Calculations on monoclinic Ag16 Al16 Ge1 S8 Se23 [P2, monoclinic] with r2SCANh yield a magnetic moment per atom of 0.00 μB per atom. Calculations on cubic Al1 Ba1 K1 Mo1 O6 [F-43m, cubic] with r2SCAN yield a formation energy per atom of -2.66 eV atom⁻¹. With r2SCAN, we obtain for tetragonal Ga1 Pd4 Pt4 [I4/mmm, tetragonal] a shear modulus μ of 53 GPa and an elastic modulus (E) of 147 GPa. Calculations on trigonal tungsten hemiboride [P3221, trigonal] with r2SCAN yield a D_calc of 17.07 g/cm³, a signed distance to the hull of all other phases (positive above) of 12 meV/atom, an energy of cohesion of 7.63 eV atom⁻¹ and an electronic DOS g(EF) of 0.51 per eV per atom. Measurements on W2B (tetragonal, I4/mcm) find a density of 17.09 g/cm³ (theoretical (X-ray) density). With r2SCAN, we obtain for BaCePd2 [Pmmn] a formation energy per atom of -0.66 eV atom⁻¹. With r2SCAN+rVV10, we obtain for orthorhombic Ce2 Mn1 N3 [Immm, orthorhombic] a theoretical band gap Eg of 0.00 eV. Calculations on ThTi2O6 [C2/m] with HSE06 yield a volume of 12.8 Å³ per atom. In experiments on ThTi2O6 (C2/m), the volume is 12.84 Å³/atom (diffraction). Calculations on rhombohedral Be1 Ni1 O3 [R-3, rhombohedral] with r2SCAN+rVV10 yield a formation energy per atom of -1.60 eV atom⁻¹. With a learned potential, on a structure that the potential relaxed and DFT didn't, we obtain for hexagonal C1 Hf2 N1 [P63/mmc, hexagonal] a volume of the MLFF-optimized structure without DFT optimization of 12.29 Å³ per atom, a MLFF formation energy E_form of the MLFF-optimised structure without DFT re-optimisation of -1.395 eV atom⁻¹ and a ML-potential decomposition energy (negative if stable, structure relaxed by the potential and not by DFT) of 182 meV/atom. Calculations on AgIrO3 [Pmma] with r2SCANh yield a volume of 12.3 Å³ per atom. Calculations on a (201) slab of orthorhombic Ga1 La1 Ni1 [Pnma, orthorhombic] (nonmagnetic calculation) with r2SCAN yield a work function φ of 3.25 eV. Calculations on a (100) slab of monoclinic Co1 Fe1 Ge2 [P21, monoclinic] with r2SCAN yield a specific surface energy of 1.19 J/m2. With r2SCAN, we obtain for monoclinic calcium dioxide [C2, monoclinic] (nonmagnetic calculation) a formation energy per atom of -2.11 eV atom⁻¹. Measurements on CaO2 (CaC2 type, I4/mmm) find a formation enthalpy of -157.5 kcal/mol (298 K). With RPBE, we obtain for a (010) slab of orthorhombic Co3 Sb1 [Cmcm, orthorhombic] (slab: large) (remark: relaxed again to a b axis 7% longer than its try's) a DFT (RPBE) adsorption energy for O* of 1.06 eV. With r2SCAN, we obtain for a (211) slab of cubic Nb1 Ni2 Ta3 [Fd-3m, cubic] (nonmagnetic calculation) a specific surface energy of 2.46 J/m2. Calculations on ZnSbO3F [P-1] with G₀W₀@r2SCAN yield a bandgap calculated with G0W0 of 3.89 eV. With HSEsol, we obtain for monoclinic Ba2 K2 O6 [C2/m, monoclinic] a magnetic moment per atom of 0.00 μB per atom. Calculations on orthorhombic B4 H1 Si1 W4 [Imm2, orthorhombic] with r2SCAN yield a volume of 9.8 Å³ per atom. Calculations on CuZn2AlTe4 [I-42m] with HSE06 yield a theoretical band gap Eg of 2.26 eV. With r2SCAN+rVV10, we obtain for orthorhombic Ba3 Pd2 Te1 [Pmmn, orthorhombic] a formation energy per atom of -1.00 eV atom⁻¹. With r2SCAN, we obtain for tetragonal Co8 Cr1 Mn7 S16 [P-4, tetragonal] a formation energy per atom of -0.78 eV atom⁻¹. With r2SCAN+rVV10, we obtain for monoclinic In1 S3 Sc1 Sn1 [P21/m, monoclinic] a shear modulus μ of 16 GPa and an elastic modulus (E) of 41 GPa. Calculations on orthorhombic Al1 Sc8 [Cmcm, orthorhombic] with r2SCAN yield a formation energy per atom of -0.07 eV atom⁻¹. With r2SCAN, we obtain for FeCo3C2 [Pm] a volume of 9.2 Å³ per atom. With HSE06, we obtain for monoclinic Al3 O7 P1 [P21/c, monoclinic] a theoretical minimum direct energy gap of 6.77 eV. Calculations on Sc2Zr17Cu6Ga3Si25S4 [Amm2] with LDA yield a D_calc of 5.63 g/cm³, a signed distance to the hull of all other phases (positive above) of 25 meV/atom and an electronic DOS g(EF) of 0.29 per eV per atom. With r2SCAN, we obtain for a (10-12) slab of hexagonal Au3 Ca1 Cu1 Si4 Y3 [P63/mmc, hexagonal] a specific surface energy of 1.37 J/m2. With RPA, on RPBE's structures, we obtain for the (100) surface of Rh4SnBi4Sb3 [P1] (sites: 1) an E_ads(O) from the RPA of 0.85 eV, a ΔE_ads of OH at the RPA level of 0.08 eV and a RPA relative adsorption energy Ead(O) − Ead(OH) of 0.77 eV. With r2SCAN, we obtain for a neutral vacancy on the O sublattice (V_O) in orthorhombic H3 Li1 O5 S1 [Pna21, orthorhombic] (O-rich limit) a formation enthalpy of 2.94 eV. With r2SCAN+rVV10, we obtain for the (110) surface of ThTe4 [P4/nbm] a specific surface energy of 0.30 J/m2. With r2SCAN, we obtain for a (11-20) slab of trigonal Ga2 Hf2 Ru5 [P3m1, trigonal] a work function φ of 4.43 eV. Calculations on CaFe2AsN [Cmcm] with r2SCAN yield a volume of 14.4 Å³ per atom.